formula  symmetry  system  observed  theory  computed smallest direct gap [eV]
alpha-Na$_{2}$UO$_{4}$  -  (100) surface, 8.5 Å thin film  -  HSE06  3.589
NaAsS$_{2}$  C2/c  -  NaAsS2 (P21/c): band gap 2.23 eV  vdW-DF2  1.534